Net moment, by material and method

KCrSe2 (R-3m). Calculations give 0.75 μB/atom with r²SCAN, 0.75 μB/atom with GGA-PBE, 0.75 μB/atom with HSE, 0.75 μB/atom with GGA-PBEsol and 0.75 μB/atom with WC. Experiment gives 0.6825 μB (saturation moment per atom, in a saturating field, 2 K, vibrating-sample magnetometry).

double perovskite Sr2CrReO6 (I4/m). Calculations give 0.1 μB/atom with r²SCAN+rVV10, 0.1 μB/atom with r²SCAN and 0.1 μB/atom with r²SCAN+U. Experiment gives 0.086 μB (saturation moment per atom, double perovskite, 4.2 K, at 5 T, 76.7% B-site order).

KCr4O8 (I4/m). Calculations give 0.692 μB/atom with r²SCAN+rVV10, 0.692 μB/atom with GGA-PBEsol, 0.692 μB/atom with PBE+U, 0.692 μB/atom with r²SCAN+U and 0.692 μB/atom with r²SCAN. In the lab it is 0.68 μB (saturation moment per atom).

C15 GdPt2. Calculations give 2.38 μB/atom with r²SCAN+D4, 2.38 μB/atom with r²SCAN, 0 μB/atom with LDA, 0 μB/atom with GGA-PBE and 0 μB/atom with GGA-PBEsol. Experiment gives 2.26 μB (saturation moment per atom) and 2.33 μB/atom (roughly, by magnetic measurements).